Computed values

We ran DFT-PBEsol on FeCuC5N6O (space group No. 107) and found that its average volume per atom is 19.2 Å3/atom. When CoPd3Ni (space group No. 8) is calculated with DFT-PBEsol, the average of the 12 shortest interatomic distances from the Co site is 2.636 angstrom. We ran DFT (r2SCAN) on ordered CuCNSe0.5S0.5 (space group No. 156) and found that its lattice parameter a is 3.906 angstrom, its cell parameter along the c axis is 22.13 angstrom, its crystal density is 3.296 g/cc and its mean nearest-neighbour distance is 1.490 angstrom. When ordered Hf0.75Zr0.25Fe (space group No. 123) ([110]–[001] shear strain: +2.25%) is calculated with MS-PBEl, the electronic density of states near the Fermi level (within about 0.2 eV) is 0.181 states/eV per atom. We ran DFT-PBEsol on rhombohedral CoLa2MnO6 and found that its magnetic moment per atom is 0.60 μ_B/atom. Experimentally, CoLa2MnO6 (P21/c) has a saturation moment per atom of 0.568 μB (powder, 5 K, vibrating-sample magnetometry at 5 T). We ran DFT (r2SCAN) on BaTa2Se2S4 (space group Cm) (at 2 GPa) (remark: doubtful) and found that its average electron effective mass is 1.20 mₑ. When ScTaRuIn (space group No. 99) is calculated with AM05, the electronic density of states near the Fermi level (within about 0.2 eV) is 0.771 states/eV per atom and the mean Fermi velocity ⟨vF⟩ is 2.344 10⁵ m/s. When rock salt HgO (at a pressure of 4 GPa) is calculated with DFT (r2SCAN), the electronic density of states near the Fermi level (within about 0.2 eV) is 0.361 states/eV per atom and the mean Fermi velocity ⟨vF⟩ is 3.098 10⁵ m/s. We ran SevenNet-l3i5 (machine-learned potential) on Pb2SnTiO6 (space group No. 99) and found that its G_Hill is 47.35 GPa, its Hill-averaged Young's modulus is 122.3 GPa, its ΔE relative to Fm-3m is -19.13 meV/atom, its VRH Poisson's ratio is 0.291, its longitudinal wave speed cL in a polycrystal is 4.442 km s⁻¹ and its speed of sound (shear waves, polycrystal) is 2.411 km s⁻¹. We ran OFR2 on BaWO4 (space group No. 63) and found that its average volume per atom is 14.0 Å3/atom. When HgSiCl6 (space group R-3) is calculated with DFT (r2SCAN), the average electron effective mass is 0.49 mₑ. We ran PET-OMat-S (machine-learned potential) on TiNi5 (space group No. 65) (remark: without LO-TO splitting) and found that its highest phonon wavenumber at q = 0 (without LO–TO splitting) is 273 cm^-1. We ran TASK on KLiMnO2 (space group C2/m) (spins alternating (010) planes) and found that its magnetic moment per atom is 0.00 μ_B/atom. When Rh2Ni7 (space group No. 69) is calculated with DFT (r2SCAN), the longitudinal wave speed cL in a polycrystal is 6.081 km s⁻¹, the speed of sound (shear waves, polycrystal) is 3.299 km s⁻¹ and the Debye temperature from elastic constants is 486.8 K. We ran DFT (r2SCAN) on BaSr2Cd3O6 (space group C2) (remark: doubtful) and found that its hole effective mass (harmonic mean over directions) is 2.852 mₑ. We ran DFT-PBEsol on CrGaF6 (space group No. 148) (at the lattice parameters of CrAlF6) and found that its largest on-site spin moment is 2.793 μ_B, its magnetocrystalline anisotropy energy (positive for an easy axis) is 0.001 meV/atom, its Ku is 0.021 MJ/m³ and its orbital magnetic moment of the most magnetic element is -0.040 μ_B. We ran DFT-PBEsol on Mg2Be3Se4Te (space group No. 44) and found that its average electron effective mass is 0.42 mₑ. When TaNbVO6 (space group No. 8) (↑↑ spin arrangement) is calculated with SOGGA, the largest on-site spin moment is 2.421 μ_B. When GdMnSi (space group No. 129) (biaxially strained by -1% in the (100) plane) is calculated with PET-OMat-S (machine-learned potential), the average volume per atom is 18.4 Å3/atom. We ran DFT (r2SCAN) on Sc2Mn2Ga2C (space group No. 12) (at a pressure of 20 GPa) and found that its electronic density of states near the Fermi level (within about 0.2 eV) is 0.416 states/eV per atom. We ran DFT-PBEsol on YZnSn (space group P63/mmc) (-0.5% biaxial strain in the (0001) plane) (remark: doubtful) and found that its strain energy per atom is 0.361 meV/atom. We ran MACE-MPA-0 (machine-learned potential) on InAl5As3Sb3 (space group No. 156) and found that its lowest Γ-point phonon frequency excluding acoustic modes (imaginary reported as negative) is 32.32 cm^-1. When V3WC4 (space group No. 123) is calculated with HSEsol (remark: doubtful), the G_Hill is 261.6 GPa, the Hill-averaged Young's modulus is 636.7 GPa, the second-order elastic constant C33 is 782.1 GPa, the VRH Poisson's ratio is 0.217, the longitudinal wave speed cL in a polycrystal is 9.028 km s⁻¹ and the speed of sound (shear waves, polycrystal) is 5.427 km s⁻¹. We ran PBEsol+SOC on TaNi7 (space group No. 225) (+3% axial strain in the [110] direction) and found that its magnetic moment per atom is 0.10 μ_B/atom.